First-principles data

CuAuBa₂As₂ (P6̄m2) by DFT-PBEsol → volume 25.5 Å³ per atom
BiInO₂ (R3̄m) by DFT-PBEsol → volume 16.7 Å³ per atom
Sn₄Al₄Au₈Sr₃Ba (I4mm) by DFT-r2SCAN → volume 23.4 Å³ per atom
Mn6Fe3Co2Ni (Cm) by DFT-PBEsol → volume 10.1 Å³ per atom
La6AgIn5 (Cmmm) by DFT-r2SCAN → volume 30.7 Å³ per atom
Zn₄YCa (Immm) by PET-OMat-S (machine-learned potential) → volume 21.0 Å³ per atom
Zn₃BeSe₄ (P4̄3m) by DFT-PBEsol → volume 20.9 Å³ per atom
Ag2In2TeS3 (C2) by PET-MAD-S 1.6 (machine-learned potential) → volume 26.6 Å³ per atom
GaTlSe₂ (I4/mcm) by PBEsol0 → volume 25.3 Å³ per atom; vs lab value: volume 26.01 Å³/atom (diffraction)
IrSb₂ (P2₁/c) by CHGNet 0.3.0 (machine-learned potential) → volume 22.8 Å³ per atom
AgBC₄N₄ (P4̄3m) by DFT-r2SCAN → volume 18.9 Å³ per atom
Cs₃SbTe₃ (R3m) by MACE-MPA-0+D3(BJ) (machine-learned potential) → volume 46.0 Å³ per atom